First-principles data

Calculations on ordered In0.25Ga0.75S in P3m1 with PBE+D3(BJ) yield an average volume per atom of 23 A^3/atom.

Calculations on MnLi2Sn in Fm-3m with GGA-PBE yield an average volume per atom of 17 A^3/atom.

Calculations on HfTa2Si6 in C222 with GGA-PBE yield an average volume per atom of 15 A^3/atom.

With GGA-PBEsol, we obtain for CoRuAl2 in P4/mmm an average volume per atom of 12 A^3/atom.

With GGA-PBE, we obtain for ordered Hf0.5Zr0.5SiO4 in I-4 an average volume per atom of 10 A^3/atom.

Calculations on Ge2SiC in P3m1 (under 0.5 GPa pressure) with LDA yield an average volume per atom of 15 A^3/atom.

As measured, Na2S (Fm-3m) has a volume of 23.39 Å³/atom (diffraction). Calculations on disodium sulfide (Na2S) in P63/mmc with CHGNet 0.3.0 (machine-learned potential) yield an average volume per atom of 20 A^3/atom.

Calculations on In6P5As in P-4m2 with GGA-PBEsol yield an average volume per atom of 26 A^3/atom.

Calculations on Li2La2Ti3O10 in I4/mmm (at 8 GPa) with PET-OMAD-S (machine-learned potential) yield an average volume per atom of 11 A^3/atom.

Calculations on ordered In2S1.5Te1.5 in Cm ((100) in-plane biaxial strain of -2%) with MACE-MPA-0+D3(BJ) (machine-learned potential) yield an average volume per atom of 26 A^3/atom.

With LDA, we obtain for Ba2BiTaO6 in I4/m an average volume per atom of 15 A^3/atom.

With PET-MAD-S 1.6 (machine-learned potential), we obtain for HfNbCN in P4/mmm an average volume per atom of 11 A^3/atom.

With r2SCAN+rVV10, we obtain for Ge2BiGaTe5 in P3m1 (+2% uniaxial strain along [1-100]) an average volume per atom of 29 A^3/atom.

Calculations on ordered Hf0.25Zr0.5Ti0.25N in Imm2 with GGA-PBE yield an average volume per atom of 11 A^3/atom.

Calculations on Mg5Zn2Se7 in Immm with r²SCAN yield an average volume per atom of 20 A^3/atom.

Calculations on PtInAl in F-43m with r²SCAN yield an average volume per atom of 20 A^3/atom.

Calculations on ZrCoH3 in Cmcm (-1.5% biaxial strain in the (001) plane) with MACE-MPA-0 (machine-learned potential) yield an average volume per atom of 8 A^3/atom.

Calculations on ordered Ba0.5Sr0.5TiO3 in P4mm with GGA-PBE yield an average volume per atom of 13 A^3/atom.

Experimentally, SrHg2 (P6/mmm) has a volume of 27.13 Å³/atom (diffraction). Calculations on SrHg2 in P6/mmm with PET-MAD-S 1.6 (machine-learned potential) yield an average volume per atom of 29 A^3/atom.

When Al2O3 (R-3c) is measured, the volume is 8.48 Å³/atom (diffraction). Calculations on α-aluminium oxide in R-3c with MACE-MPA-0 (machine-learned potential) yield an average volume per atom of 9 A^3/atom.

Calculations on YInAlN3 in P4mm with WC yield an average volume per atom of 12 A^3/atom.

Calculations on WMoS2Se2 in P3m1 with rev-vdW-DF2 yield an average volume per atom of 19 A^3/atom.

Calculations on SrSnHf2O6 in P4/mmm (under 6 GPa pressure) with GGA-PBEsol yield an average volume per atom of 13 A^3/atom.

Calculations on IrPd3Si4 in Pm with SevenNet-l3i5 (machine-learned potential) yield an average volume per atom of 15 A^3/atom.

With PET-MAD-S 1.6 (machine-learned potential), we obtain for ordered In0.5Al0.5P0.5As0.5 in Pmm2 ([100] axis strained uniaxially by +1%) an average volume per atom of 24 A^3/atom.

Calculations on PdNi3 in C2/m ([001] axis strained uniaxially by +0.8%) with MEAM (force field) yield an average volume per atom of 12 A^3/atom.

Calculations on B4N3As in Imm2 with GFN1-xTB (tight binding) (remark: doubtful: it relaxed to a cell whose proportions differ from the given one's by over 8%) yield an average volume per atom of 10 A^3/atom.

As measured, unstrained HfMo2 (Fd-3m) has a volume of 17.90 Å³/atom (diffraction). With SevenNet-0 (machine-learned potential), we obtain for MgCu2-type HfMo2 ([110] axis strained uniaxially by +1%) an average volume per atom of 18 A^3/atom.

With MACE-MPA-0 (machine-learned potential), we obtain for Ga2SbAs in Pmm2 (-1% biaxial strain in the (001) plane) an average volume per atom of 26 A^3/atom.

Calculations on RuWO5 in I4mm with GGA-PBEsol yield an average volume per atom of 17 A^3/atom.

With GGA-PBEsol, we obtain for KNaGeF6 in F-43m an average volume per atom of 15 A^3/atom.

With LDA, we obtain for Si5C3Ge2 in Imm2 (under 6 GPa pressure) an average volume per atom of 14 A^3/atom.